DFT results

At the rev-vdW-DF2 level, NiBrI (space group R3m, rhombohedral) (biaxially strained by +2% in the (0001) plane) shows a mean atomic volume of 26.1 Å^3/atom.

In the lab, ZrSiO4 (I41/amd) shows a volume of 10.99 Å³/atom (diffraction). According to DFT-PBEsol, ZrSiO4 (space group P-6m2) has a mean atomic volume of 23.4 Å^3/atom.

Measurements on CsF (Fm-3m) find a volume of 27.11 Å³/atom (diffraction). According to MACE-MPA-0 (machine-learned potential), rock-salt CsF (space group Fm-3m) has a mean atomic volume of 28.3 Å^3/atom.

At the DFT-PBEsol level, BaCaNb2O6 (space group P4/mmm, tetragonal) shows a mean atomic volume of 13.1 Å^3/atom.

According to rev-vdW-DF2, GeBiSb3Te7 (space group P3m1, trigonal) (under uniaxial strain of -0.8% in the [1-100] direction) has a mean atomic volume of 31.9 Å^3/atom.

Measurements on Pt (Fm-3m) find a volume of 15.08 Å³/atom (diffraction). At the DFT-PBE level, Pt (space group Fm-3m) shows a mean atomic volume of 15.6 Å^3/atom.

According to MACE-MPA-0 (machine-learned potential), RuCo3Ge2Si2 (space group Cm, monoclinic) has a mean atomic volume of 13.2 Å^3/atom.

At the DFT-PBE level, Cr3P (space group I-4, tetragonal) (biaxially strained by +0.5% in the (001) plane) (remark: doubtful) shows a mean atomic volume of 11.7 Å^3/atom.

According to PET-OMat-S+D3(BJ) (machine-learned potential), CdHgI4 (space group P-4m2, tetragonal) has a mean atomic volume of 40.3 Å^3/atom.

According to PBE+U, Li5Ni3As4O16 (space group Pm, monoclinic) has a mean atomic volume of 10.9 Å^3/atom.

According to DFT-PBE, Au4NiIn2Sn (space group Pmm2, orthorhombic) has a mean atomic volume of 20.3 Å^3/atom.

In experiments on unstrained ZnS (P63mc), the volume is 19.81 Å³/atom (diffraction). According to PET-OMat-S (machine-learned potential), zinc(II) sulfide (space group P3m1, trigonal) (biaxially strained by +1.2% in the (0001) plane) has a mean atomic volume of 20.6 Å^3/atom.